Calculated properties

Calculations on Au2HgSiSe4 in I-42m with r²SCAN yield a V/N of 26 Å³ per atom.
With PET-OMat-S (machine-learned potential), we obtain for FeCo<sub>5</sub>Li<sub>2</sub> in I4/mmm, No. 139 a V/N of 11 Å³ per atom.
With GGA-PBEsol, we obtain for Cu<sub>3</sub>GaTe<sub>4</sub> in I-42m, No. 121 a V/N of 25 Å³ per atom.
With PET-OMat-S (machine-learned potential), we obtain for La<sub>4</sub>PtO<sub>8</sub> in Cmmm, No. 65 (at a pressure of 3 GPa) a V/N of 14 Å³ per atom.
Calculations on FeAg8 in I4/mmm with r²SCAN yield a V/N of 17 Å³ per atom.
With r²SCAN, we obtain for Au3NbSe3Te in R3m a V/N of 28 Å³ per atom.
With r²SCAN+D3(BJ), we obtain for bismuthinite (bismuth(III) sulfide) in Pnma, No. 62 (+1.5% (100) biaxial strain) a V/N of 25 Å³ per atom. When unstrained Bi2S3 (Pnma) is measured, the volume is 24.91 Å³/atom (diffraction).
With r²SCAN, we obtain for Rb8 S1 Se1 Te2 in P2/m, no. 10 a V/N of 47 Å³ per atom.
Calculations on In<sub>5</sub>N<sub>3</sub>P<sub>2</sub> in R3m, No. 160 with GGA-PBEsol yield a V/N of 19 Å³ per atom.
Calculations on Ba4Zn6TlCdSn8 in I-42m with GGA-PBEsol yield a V/N of 26 Å³ per atom.
With rev-vdW-DF2, we obtain for BNH5Br in Cmc21 a V/N of 11 Å³ per atom.
Calculations on Hf<sub>3</sub>TiP<sub>4</sub> in P-6m2, No. 187 (P-6m2 configuration, 50% heteroatomic pairs) with r²SCAN yield a V/N of 17 Å³ per atom.